rhombohedral BaTiO3 (R3m), ion: O, by: vacancy, directions: 1 by a learned potential (on structures that it relaxed and DFT didn't) => migration barrier for O by vacancies, by a learned potential 0.64 eV
CeZnSn (P-6m2) by r2SCAN => density 7.00 g/cm³, energy above competing phases 26 meV/atom, cohesive energy 3.55 eV/atom, states at Fermi level 0.42 per eV per atom
KTl2CrF6 (Fm-3m) by r2SCAN => formation energy -2.68 eV per atom
MnNbF6 (Fm-3m) by PBE => formation energy -2.75 eV per atom
lithium metaborate (LiBO2) (Pnma) by r²SCAN+rVV10 => volume 9.3 Å³ per atom; vs measured: LiBO2 (P21/c): volume 9.26 Å³/atom (diffraction)
MnOsF6 (P-1) by r2SCAN => volume 13.4 Å³ per atom
SrMnCl4 (P21/c) by r²SCAN+U => calculated band gap 4.77 eV
GdFe2Ge2 (I4/mmm) by r2SCAN => calculated band gap 0.00 eV
LiMnTe2 (P3m1) by r²SCAN+rVV10 => volume 29.7 Å³ per atom
CoMnPN3 (Cm) by r²SCAN+rVV10 => largest altermagnetic splitting 0.32 eV, mean altermagnetic splitting 0.057 eV, lead of the best altermagnetic order over the best other 14.9 meV per magnetic atom
KLi2Gd2As3 (R-3m) by r2SCAN => bulk modulus 43 GPa
MnNi3Be4 (I4/mmm) by PBEsol => formation energy -0.36 eV per atom
RbRaTeI (F-43m) by r2SCAN => formation energy -1.78 eV per atom
CrTiO4 (Cmmm) by PBE => largest atomic moment 1.72 μB, magnetisation 0.38 T, size of the spin polarisation at Fermi level 100 %, lead of parallel spins over the best other order 17 meV per magnetic atom
CuRhS2 (P3m1) by HSE06 => calculated band gap 0.91 eV
SrMgZnP2 (P3m1) by LAK => density 3.58 g/cm³, energy above competing phases -2 meV/atom
Lu2NiMnO6 (P21/c) by PBE => magnetic moment 0.00 μB per atom; vs measured: saturation moment per atom 0.52 μB (2.5 K, magnetometry)
Sc4C3 (I-43d) by r²SCAN+rVV10 => volume 13.2 Å³ per atom
Mn3Rh4Al (P4/mmm) by r2SCAN => largest atomic moment 3.94 μB, magnetisation 0.00 T, size of the spin polarisation at Fermi level 0.0 %, lead of parallel spins over the best other order -15 meV per magnetic atom
claudetite I (arsenious oxide) by HSE06 => calculated least direct gap 5.23 eV; vs measured: band gap 4.0 eV (monoclinic)
MgMnN2 (I-42d) by r2SCAN => density 3.86 g/cm³, cohesive energy 4.23 eV/atom, states at Fermi level 0.348 per eV per atom
W2SeS2Cl (Pmm2) by r²SCAN+rVV10 => formation energy -0.43 eV per atom
LiTlO2 (I41/amd) by r2SCAN => Bader charge of O -1.23 e
IrCu3H6 (R-3c) by r2SCAN => magnetic moment 0.00 μB per atom
CeCo2P2 (I4/mmm) by r2SCAN => shear modulus 108.6 GPa, Young's modulus 258 GPa
AcMgPTe (P21/c) by r2SCAN => volume 29.4 Å³ per atom
Li2PdH2 (I4/mmm) by r2SCAN => magnetic moment 0.00 μB per atom
KCu4AsSe (R3m) by LDA => magnetic moment 0.00 μB per atom
Fr3FeCl5 (Cmcm) by r²SCAN+U+rVV10 => calculated least direct gap 3.31 eV
Ba2GeSe4 (P21/m) by PBE => density 4.89 g/cm³, energy above competing phases -40 meV/atom, cohesive energy 3.94 eV/atom
ordered PtSe0.75S0.25 (P-42m) by HSE06 => calculated least direct gap 1.37 eV
Ca4Zr5Te4O26 (C2) by r2SCAN => formation energy -2.58 eV per atom